Measurements on ZrO2 (phase not stated) find an electron affinity of 2.4 eV. revPBE predicts that m-zirconia (001) (t_film = 7.8 Å) has a CBM depth below vacuum of 3.01 eV. PW91 gives ordered MgS₀.₅Te₀.₅ (010) (Cm) (t_film = 6.5 Å) a CBM depth below vacuum of 3.30 eV. PBE+D3 gives ordered AlP₀.₅As₀.₅ (11-20) (R3m) (t_film = 9.9 Å) a CBM depth below vacuum of 4.43 eV. vdW-DF gives ZnCdMg₂O₄ (11-20) (R3m) (t_film = 7.8 Å) a CBM depth below vacuum of 4.20 eV. SCAN gives PbSnBa₂O₆ (100) (I4/m) (t_film = 11.8 Å) a CBM depth below vacuum of 5.69 eV. LDA predicts that B₃N₂P (100) (Imm2) (t_film = 6.9 Å) has a CBM depth below vacuum of 4.70 eV. Experiment gives SiO2 (phase not stated) an electron affinity of 0.9 eV. HSE06@PBE gives the (001) surface of moganite (SiO2) (C2/c) (10.3 Å film) a CBM depth below vacuum of 4.09 eV. PBE gives scheelite-type lead molybdate (001) (t_film = 9.0 Å) a CBM depth below vacuum of 4.50 eV. LDA gives a sheet of WSeTe (Pnma) (2 layers) a CBM depth below vacuum of 4.00 eV. When AlAs (F-43m) is measured, the electron affinity is 3.5 eV (300 K). PBEsol predicts that a (110)-oriented surface of AlAs (aluminum arsenide) (t_film = 4.0 Å) has a CBM depth below vacuum of 3.81 eV. In the lab, BN (cubic, F-43m) shows an electron affinity of -0.3 eV. rev-vdW-DF2 predicts that an ultrathin sheet of r-boron nitride (5-layer slab) (remark: doubtful) has a CBM depth below vacuum of 1.62 eV. HSE06@PBE gives pyrite-type ruthenium diselenide (001) (t_film = 5.9 Å) a CBM depth below vacuum of 4.19 eV. When Li3Sb (hexagonal, P63/mmc) is measured, the electron affinity is 2.9 eV (n-type). HSE06@PBE gives a (11-20)-oriented surface of Li₃Sb (lithium antimonide) (P6₃/mmc) (t_film = 11.4 Å) a CBM depth below vacuum of 3.35 eV. HSE06@PBE gives ordered In₀.₅Al₀.₅N (100) (Pna2₁) (t_film = 14.3 Å) a CBM depth below vacuum of 4.01 eV. HSE06@PBE predicts that the (010) surface of CdHg2Zn3Se6 (Cm) (19.0 Å film) has a CBM depth below vacuum of 4.68 eV. PBE gives CuBaP (11-20) (P6₃/mmc) (t_film = 6.3 Å) a CBM depth below vacuum of 2.81 eV. Measurements on WS2 (R3m) find an electron affinity of 3.62 eV (film, 1 layer, inverse photoemission with UPS). HSE03 predicts that an ultrathin sheet of WS₂ (tungsten disulfide) (P6₃/mmc) (2-layer slab) has a CBM depth below vacuum of 3.81 eV. PBEsol predicts that the (111) surface of cubic BaCl2 (Fm-3m) (4.2 Å film) has a CBM depth below vacuum of 1.83 eV. PBE gives the (001) surface of CaMgSi (Pnma) (4.1 Å film) a CBM depth below vacuum of 2.14 eV. PBEsol+D3(BJ) gives an ultrathin sheet of ordered GaTe₀.₅Se₀.₅ (R3m) (2-layer slab) (remark: doubtful) a CBM depth below vacuum of 4.00 eV. WC gives In₅P₂AsSb₂ (11-20) (R3m) (t_film = 4.4 Å) a CBM depth below vacuum of 3.51 eV. PBE predicts that a sheet of GeSe has a CBM depth below vacuum of 3.38 eV. PBEsol predicts that zinc blende tin carbide (110) (F-43m) (8.9 Å film with H-terminated surfaces) has a CBM depth below vacuum of 2.77 eV. PBE0@PBE gives ordered Ga₀.₅Al₀.₅N (010) (Pmc2₁) (t_film = 5.4 Å) a CBM depth below vacuum of 2.76 eV.